formula, symmetry, case, functional, remark, theoretical bandgap [eV], experiment
Hf2S6V, R-3, "nanosheet, N = 2 layers", HSE06+D3(BJ), doubtful, 0.71, -
Ca8Ga2Si, C2/m, -, hybrid DFT (HSE06), -, 0.00, -
Ba3Ge4, Immm, -, hybrid DFT (HSE06), -, 0.00, -
K4Sb2Zn, R-3m, "(11-20) face, slab thickness = 8.9 Å", HSE12, -, 1.03, -
SeZr2, P63/mmc, "(11-20) face, slab thickness = 6.9 Å", r2SCAN+SOC, -, 0.00, -
Ag2InMg2, -, "(100) thin film, around 8 Å in thickness, indices relative to the ordered structure's axes, outermost Ag exchanged for Hg", hybrid DFT (HSE06), -, 0.00, -
InSe2, C2/m, -, HSE06+D3, -, 0.96, -
Sc8Te, P-62m, "(10-10) face, slab thickness = 14.5 Å", DFT (r2SCAN), -, 0.00, -
NpOS, P4/nmm, "(1 0 0) face, slab thickness = 7.5 Å", DFT (r2SCAN), -, 0.30, -
VMo2CrN4, P-6m2, "(11-20) surface, 6.9 Å film", hybrid DFT (HSE06), -, 0.00, -
NiTi2W, Cmmm, -, hybrid DFT (HSE06), -, 0.00, -
FeCo2Al3, P4/mmm, -, OFR2, -, 0.00, -
Rh3Cu7, C2/m, "(110) surface, 10.5 Å film", HISS, -, 0.00, -
AgCuS6, C2/m, -, HISS, -, 0.00, -
Ga2S2Te, Cc, -, hybrid DFT (HSE06), -, 2.68, -
Ge2Sc, Cmcm, "(1 0 0) face, slab thickness = 7.7 Å", hybrid DFT (HSE06), -, 0.00, "bulk Ge2Sc (Cmcm): band gap 0 eV (a metal, no gap)"
Al3Ga4In3P4Sb6, Cm, -, GW (G0W0@r2SCAN), -, 0.74, -
pseudobrookite-type FeO5Ti2, -, "(0 0 1) face, slab thickness = 15.0 Å", hybrid DFT (HSE06), -, 2.00, -
Ba2H6Os, Fm-3m, "(1 1 1) face, slab thickness = 18.4 Å", DFT (PBEsol), -, 1.77, -
I6MgPb2, C2/m, "nanosheet, N = 2 layers", HSE06+D3, -, 3.27, -
Ga2InSeTe2, Cm, "nanosheet, N = 2 layers", PBEsol+D3, -, 1.11, -
ZrTi2Sn2Se10, C2/m, "sheet, 2 layers", r2SCAN+D3(BJ), -, 0.41, -
TaW6, I4/mmm, -, r2SCAN+SOC, -, 0.00, -
Ag7Au2, P-31m, -, hybrid DFT (HSE06), -, 0.00, -